[r2SCAN+D3(BJ)] C3H6N8 in #2, +2% biaxial strain parallel to (001): lattice constant a = 6.255 Å, lattice constant b = 7.132 Å, lattice constant c = 7.800 Å, density = 1.755 g/cm³, mean distance to the nearest neighbour = 1.165 Å, shortest distance from C to its first shell of neighbours = 1.306 Å
[DFT-PBEsol] C40 CrSi2, -2% [11-20] uniaxial strain: volume = 11 Å³/atom [observed: unstrained CrSi2 (P6422): volume 12.02 Å³/atom (diffraction)]
[r2SCAN+D3(BJ)-ATM] Au3Ag7 in #12: volume = 17 Å³/atom
[vdW-DF] FeNi3Ag in #63: density of states within about 0.2 eV of the Fermi level = 0.808 states/eV per atom, spin polarisation near the Fermi level = -63.66 %, largest spin moment on one atom = 2.948 μB
[HSE06+BSE] AsOF in P21, +1% biaxial strain in the (010) plane: binding energy of the lowest direct exciton = 1.275 eV, energy of the lowest bright exciton = 4.376 eV, refractive index at 589 nm with excitons = 1.943
[DFT-PBEsol] La6Bi3PS2 in #12: formation energy = -1.5 eV/atom
[DFT-PBEsol] Rb2Ag2HfSe4 in C222: median energy of the optical transitions = 4.972 eV
[HSE12s] Fe4MnPdPt4Ni2 in #99: density of states within about 0.4 eV of the Fermi level = 0.349 states/eV per atom, spin polarisation near the Fermi level = -37.08 %, largest spin moment on one atom = 4.214 μB